Computed values

crystal & symmetry & system & measured & theory & remark & result \\
\hline
Pb₃S₂Se & Cmcm, #63 & - & - & DFT-LDA & - & calculated lowest direct band-gap energy E_dir 1.149 eV \\
CsKH₂ & R3m, #160 & - & - & GGA-PBEsol & - & K0 12 GPa \\
Ti₂Co₂NiAl & P2/m, #10 & - & - & GGA-PBEsol & - & electronic DOS in a window of about ±0.4 eV centered on the Fermi energy 0.888 states/eV per atom \\
La4Se3S & Pm-3m & on the lattice of Y4Se3S & - & r2SCAN-L & doubtful: the k-mesh, or the interpolation on it, may be too coarse & electronic DOS in a window of about ±0.2 eV centered on the Fermi energy 0.444 states/eV per atom \\
ZnSnP2 & R3m & - & ZnSnP2 (I-42d): formation enthalpy = -86.6 kJ/mol, or -0.224 eV/atom & PET-MAD-S 1.6 (machine-learned potential) & - & heat of formation -0.23 eV per atom \\
RbNaMg₂As₂ & P4mm, #99 & - & - & HSE06 hybrid DFT & - & calculated lowest direct band-gap energy E_dir 1.490 eV; Hill shear modulus 14.88 GPa; polycrystalline Young's modulus (Hill) 36.55 GPa; elastic stiffness coefficient c11 70.58 GPa; elastic stiffness coefficient c12 5.08 GPa; elastic stiffness coefficient c13 12.42 GPa \\
CaIrSi3 & I4mm & - & - & GGA-PBEsol & - & lowest optical phonon frequency at Γ (imaginary shown as negative) 140.1 cm⁻¹ \\
SrMg2Sb2 & I4/mmm & - & SrMg2Sb2 (P-3m1): volume = 29.96 Å³/atom (diffraction) & r2SCAN meta-GGA & - & V/N 29.4 Å^3/atom \\